r2SCAN predicts that SrPt2In2 [No. 139] has a calculated density of 10.16 g/cm3, a mean nearest-neighbour distance of 2.831 angstrom, a unit cell dimension a of 4.445 angstrom, a unit cell dimension c of 11.70 angstrom and a mean bond length between the Pt site and its 5 nearest neighbours of 2.721 angstrom.
HSE06 gives ordered Ti1.5Hf0.5CN [No. 65] (remark: doubtful: it includes the strain energy of another functional's geometry) an E_f of -1.42 eV/atom.
HSE06 predicts that RbKAu2SeS [Amm2] has a theoretical band gap of 2.80 eV.
r2SCAN+D3(BJ)-ATM gives ordered In0.25Al0.75P0.25As0.75 [No. 25] (at 2 GPa) a volume per atom of 22.7 Å3/atom.
PBEsol gives MgCdO2 [C2/c] a wavenumber of the lowest-lying optical phonon at the Brillouin zone centre (negative if imaginary) of -72.40 cm^-1.
LDA gives NiIrCo2 [F222] a DOS within ~0.4 eV of EF of 1.661 states/eV per atom, a spin polarisation near the Fermi level of -15.98 % and a largest local spin magnetic moment μ_spin of 1.386 μB.
r2SCAN gives Sc3YO6 [No. 148] a theoretical band gap of 4.62 eV.
r2SCAN predicts that TiSiC2 [No. 160] (+0.5% uniaxial strain along [0001]) has a volume per atom of 11.8 Å3/atom.
r2SCAN+D3(BJ) gives WVS3Se [No. 156] (+1% biaxial strain in the (0001) plane) a wavenumber of the lowest-lying optical phonon at the Brillouin zone centre (negative if imaginary) of 30.37 cm^-1.
r2SCAN predicts that ScMoSnN [P63mc] has a calculated density of 7.315 g/cm3, a mean nearest-neighbour distance of 2.342 angstrom, a unit cell dimension a of 3.237 angstrom, a unit cell dimension c of 13.69 angstrom and a mean bond length between the Mo site and its 3 nearest neighbours of 2.165 angstrom.
rev-vdW-DF2 gives In2AlAs3 [No. 8] a DOS within ~0.2 eV of EF of 0.402 states/eV per atom.
MACE-MPA-0 (machine-learned potential) predicts that Cs3RbPb4Br12 [Pm] has an E_f of -1.47 eV/atom.
r2SCAN gives MnP-type NiGe (+2% uniaxial strain along [001]) a volume per atom of 13.4 Å3/atom. When unstrained NiGe (Pnma) is measured, the volume is 13.40 Å³/atom (diffraction).
BLYP gives Sc2O2S [No. 71] (remark: doubtful: it includes the strain energy of another functional's geometry) an E_f of -3.16 eV/atom. Measurements on Sc2O2S (hexagonal, P63/mmc) find a formation enthalpy of -1828 kJ/mol, or -3.789 eV/atom (298 K).
vdW-DF2 predicts that NbZrW [Imma] has an E_f of 0.28 eV/atom.
HSE06 gives ordered K0.5Na0.5CsSe [No. 99] an onset of the high-absorption region (α ≥ 10/μm) of 3.405 eV, a reflectivity R(λ = 589 nm) of 12.26 %, a n at 589 nm of 2.077, an extinction coefficient k at 589 nm of 0.000, a n at 193 nm of 1.454 and an extinction coefficient k at 193 nm of 1.229.
r2SCAN gives Mg2ZrN2 [No. 164] a unit cell dimension a of 3.197 angstrom, a unit cell dimension c of 7.731 angstrom, a calculated density of 4.074 g/cm3, a mean nearest-neighbour distance of 2.238 angstrom, a distance from magnesium to the closest atom in its first coordination shell of 2.238 angstrom and a d_max from Mg to its first coordination shell of 2.238 angstrom.
LDA gives TaWMoRu [F-43m] a single-crystal elastic constant C44 of 119.0 GPa, a Poisson's ratio νH in the Hill approximation of 0.320, a longitudinal sound speed in the polycrystalline material of 5.471 km/s, an aggregate shear-wave velocity VS of 2.812 km/s and a Debye temperature from elastic constants of 379.4 K.
PBEsol predicts that Ca2Pd3Au [No. 166] has a DOS within ~0.2 eV of EF of 0.464 states/eV per atom, a G_VRH of 44.43 GPa, a Young's modulus (Voigt–Reuss–Hill average) of 117.2 GPa, a single-crystal elastic constant C11 of 169.0 GPa, a single-crystal elastic constant C12 of 72.25 GPa and a single-crystal elastic constant C13 of 74.36 GPa.
SevenNet-l3i5 (machine-learned potential) gives Co2RhNi3Mg6 [No. 71] a volume per atom of 14.3 Å3/atom.
vdW-DF3-opt1 gives SrMgO2 [No. 152] a hole effective mass (harmonic mean over directions) of 3.236 m0, a G_VRH of 39.28 GPa, a Young's modulus (Voigt–Reuss–Hill average) of 103.4 GPa, a single-crystal elastic constant C11 of 156.3 GPa and a single-crystal elastic constant C12 of 80.61 GPa.
PBEsol predicts that Mn4Ru2AlGa5 [I4mm] (remark: not the ground state; doubtful: it relaxed to a cell whose proportions differ from the given one's by over 8%) has a total magnetic moment per atom of 0.69 μ_B/atom.
MACE-MPA-0 (machine-learned potential) predicts that TiRu2RhAl2 [Cmmm] (+2.4% uniaxial strain along [010]) has a wavenumber of the lowest-lying optical phonon at the Brillouin zone centre (negative if imaginary) of 130.4 cm^-1.
LDA predicts that Pt5AgP [No. 123] (remark: doubtful: it includes the strain energy of another functional's geometry) has an E_f of -0.18 eV/atom.
N12-SX predicts that SrCaAuAs [No. 216] has a theoretical Eg^dir of 0.662 eV.
HSE06 predicts that PbSn2ZnS4 [No. 8] (+3% biaxial strain in the (100) plane, other dimensions held) has a theoretical band gap of 1.98 eV.
vdW-DF-cx gives Sc2In3AlN6 [No. 12] (remark: doubtful: it includes the strain energy of another functional's geometry) an E_f of -0.82 eV/atom.
r2SCAN gives Nb (+0.75% uniaxial strain along [001]) a (ρλ)_ab of 3.955 10⁻¹⁶ Ω m², a (ρλ)_c of 3.993 10⁻¹⁶ Ω m², an elastic strain energy of 0.617 meV/atom and a tension-positive uniaxial stress of 1.233 GPa.
PBEsol predicts that Co4Al3Sn [No. 123] (on the lattice of Co4Al3Ge) has a wavenumber of the lowest-lying optical phonon at the Brillouin zone centre (negative if imaginary) of 114.5 cm^-1.
PET-OMAD-S (machine-learned potential) gives Nb6IrPt [Pm-3] a G_VRH of 81.61 GPa, a Young's modulus (Voigt–Reuss–Hill average) of 215.8 GPa, a highest Γ-point phonon frequency of the simulation cell of 271.1 cm^-1, a formation energy referenced to the Pm-3n phases of Nb3Pt and Nb3Ir of 0.707 meV/atom, a Poisson's ratio νH in the Hill approximation of 0.322 and a longitudinal sound speed in the polycrystalline material of 5.164 km/s.
HSE06 gives VRuO4 [No. 65] (remark: doubtful: the cells may be in different spin or electronic states, so their differences needn't come from the stated change) a wavenumber of the lowest-lying optical phonon at the Brillouin zone centre (negative if imaginary) of -315.6 cm^-1.
SevenNet-0 (machine-learned potential) gives Ta5Ni2 [I4/mmm] a G_VRH of 35.00 GPa, a Young's modulus (Voigt–Reuss–Hill average) of 99.72 GPa, a single-crystal elastic constant C11 of 271.2 GPa, a single-crystal elastic constant C12 of 222.2 GPa, a single-crystal elastic constant C13 of 196.3 GPa and a single-crystal elastic constant C33 of 233.5 GPa.